Computed values

| crystal | space group | case | method | calculated band-gap energy [eV] | observed |
|---|---|---|---|---|---|
| IrPt2B2 | C2/m | - | hybrid DFT (HSE06) | 0.00 | - |
| PtNiAl3 | P21/m | - | DFT (LDA) | 0.00 | - |
| (11-20)-oriented LiYbPb surface | P-6m2 | d_slab = 9.7 Å | hybrid DFT (HSE06) | 0.00 | - |
| ZnPb3Si2 | Pn-3m | - | hybrid DFT (HSE06) | 0.00 | - |
| WSi2C3 | I-4m2 | (100) surface, 7.8 Å film | hybrid DFT (HSE06) | 0.00 | - |
| Mg2La3In | P4/mmm | (110) surface, 11.0 Å film | hybrid DFT (HSE06) | 0.00 | - |
| U2TlSe6 | Immm | - | PBEsol+SOC | 0.00 | - |
| Ca2PtP | - | (010)-cut slab, slab thickness of about 9 Å, indexed in the ordered cell, Ca atoms nearest the surface replaced with Sr | DFT-PBEsol | 0.00 | - |
| (10-11)-oriented Ni6Ga8Al surface | R-3 | d_slab = 11.1 Å | HISS | 0.00 | - |
| (100)-oriented ScZr2Co surface | Pnma | d_slab = 6.2 Å | hybrid DFT (HSE06) | 0.00 | - |
| PdNi2InSb | P3m1 | - | hybrid DFT (HSE06) | 0.00 | - |
| BaBF5 | Pmn21 | (100) surface, 7.4 Å film | hybrid DFT (HSE06) | 8.12 | - |
| Ta2CSeTe | P3m1 | - | DFT-PBEsol | 0.00 | - |
| Ir4CuPd3 | C222 | - | hybrid DFT (HSE06) | 0.00 | - |
| (10-10)-oriented YPd2Sn surface | P63/mmc | d_slab = 11.8 Å | DFT (r2SCAN) | 0.00 | bulk YPd2Sn (D0_3 (BiF3 type), Fm-3m): band gap 0 eV (a metal, no gap) |
| CsRbH2Cl4 | I422 | (100) surface, 3.6 Å film | DFT (LDA) | 5.11 | - |
| Cd5Se3Te2 | I-4m2 | - | DFT (LDA) | 0.21 | CdSe0.6Te0.4 (hexagonal, P63mc): band gap 1.55 eV (film, optical absorption) |
| (001)-oriented AgCu2Al surface | Pmmn | d_slab = 14.0 Å | vdW-DF-C09 | 0.00 | - |
| (11-20)-oriented SnSi8C surface | R3m | d_slab = 3.8 Å | HISS | 1.25 | - |
| B5P2AsSb2 | P1 | - | HSE03 | 1.41 | - |
| CuInSeS | Cc | - | r²SCAN+D3(BJ) | 0.29 | CuInSeS (alloy, I-42d): band gap 1.2 eV |
| PbSnS2 | Pmmn | - | r²SCAN-L | 0.00 | PbSnS2 (Pnma): optical gap 1.05 eV |
| (10-10)-oriented Pb2Sn2SeTe3 surface | R-3m | d_slab = 6.4 Å | HSE12 | 0.57 | - |
| (10-11)-oriented CoNi2Al2 surface | R-3m | d_slab = 9.1 Å | DFT-PBEsol | 0.00 | - |
| Ba2Ag | - | (100)-cut slab, around 12 angstroms thick, outermost silver swapped out for cadmium | DFT (r2SCAN) | 0.00 | - |
| AuCuIn4 | P4/mmm | - | r²SCAN+D4 | 0.00 | - |
| NaGaSe2 | I-42d | - | hybrid DFT (HSE06) | 2.85 | - |
| Hf2Pd2Au | - | (001)-cut slab, slab thickness of about 10 Å, indexed in the ordered cell, Au atoms nearest the surface replaced with Ag | hybrid DFT (HSE06) | 0.00 | - |
| Au4ZnGe | Fddd | - | hybrid DFT (HSE06) | 0.00 | - |
| Au3CuIn | P21/c | (001) surface, 16.6 Å film | hybrid DFT (HSE06) | 0.00 | - |
| (001)-oriented Ni5Si surface | Pmmn | d_slab = 9.8 Å | hybrid DFT (HSE06) | 0.00 | - |
| (10-10)-oriented Fe3Sn surface | P63/mmc | d_slab = 9.3 Å | PBEsol+DMFT | 0.00 | - |